First-principles data

DFT-PBEsol predicts that intermetallic Mg₁₂Ag₂AlGa [No. 65] (under biaxial strain of -1% in the (001) plane) has a volume of 20 Å3/atom.

DFT (r2SCAN) predicts that intermetallic Zr₆RuIn₂ [No. 189] has a volume of 22 Å3/atom.

rev-vdW-DF2 gives Zr₂SnSe₃Te₃ [No. 156] a volume of 28 Å3/atom.

DFT (r2SCAN) predicts that the nickel boride Ni₅B₂ [No. 65] (ferromagnetic (100) planes stacked antiferromagnetically) (remark: doubtful: a label or description may not fit the structure that was computed) has a volume of 9 Å3/atom.

DFT (r2SCAN) gives GeC [R3m] a volume of 12 Å3/atom.

DFT (r2SCAN) gives Zr₃TiS₆Se₂ [No. 166] a volume of 24 Å3/atom.

DFT (r2SCAN) predicts that Ga₅NPAs₃ [No. 1] (Cm site ordering, fraction of unlike pairs = 37%) has a volume of 20 Å3/atom.

rigid-ion Morse (force field) predicts that Sr4CaO5 [I4/m] has a volume of 16 Å3/atom.

rVV10 gives the niobium tungsten selenide NbWSe₄ [No. 6] a volume of 22 Å3/atom.

DFT-PBEsol gives intermetallic LuMg₂La [No. 225] a volume of 27 Å3/atom.

DFT (LDA) predicts that AgCuF6 [R-3] (remark: doubtful: it relaxed to a cell whose proportions differ from the given one's by over 8%) has a volume of 11 Å3/atom.

MACE-MPA-0 (machine-learned potential) predicts that intermetallic Ti₃Co₇ [No. 12] has a volume of 12 Å3/atom.

CHGNet 0.3.0 (machine-learned potential) gives MnPb4 [Fmmm] (+1% biaxial strain in the (001) plane) (remark: not the ground state) a volume of 31 Å3/atom.

hybrid DFT (HSE06) predicts that Na4AuI5 [R-3m] has a volume of 33 Å3/atom.

DFT-PBEsol predicts that the cobalt nickel vanadium arsenide CoNiV₂As₄ [No. 164] has a volume of 14 Å3/atom.

MEAM (force field) gives AlN [F-43m] (at 12 GPa) a volume of 10 Å3/atom. Experimentally, AlN (P63mc) at ambient pressure has a volume of 10.43 Å³/atom (diffraction).